At the PBEsol level, rocksalt NaCl (Fm-3m, cubic) (+2.4% biaxial strain in the (110) plane) (remark: without LO-TO splitting) shows a maximum zone-center phonon frequency (no LO-TO splitting) of 165 cm^-1. In the lab, NaCl (Fm-3m) shows a highest zone-centre phonon of 164 cm⁻¹ (film, far-infrared transmission).
At the PBEsol level, tetragonal LiMgLaPd2 (I-4m2, tetragonal) (+1.6% uniaxial strain along [100]) shows a lowest Γ-point phonon frequency excluding acoustic modes (imaginary reported as negative) of 79.16 cm^-1.
According to PBEsol, 3C-SiC (F-43m) (+1.5% shear strain between [110] and [001]) has a lowest Γ-point phonon frequency excluding acoustic modes (imaginary reported as negative) of 778.1 cm^-1, an average high-frequency dielectric constant of 7.073 and a polarization-averaged long-wavelength refractive index of 2.659. When unstrained SiC (3C, F-43m) is measured, the electronic permittivity is 6.38 (infrared transmission). When unstrained SiC (zincblende, F-43m) is measured, the refractive index is 2.6.
According to rev-vdW-DF2, hexagonal PtIr2Cu3 (P-6m2, hexagonal) has a calculated electronic band gap of 0.00 eV.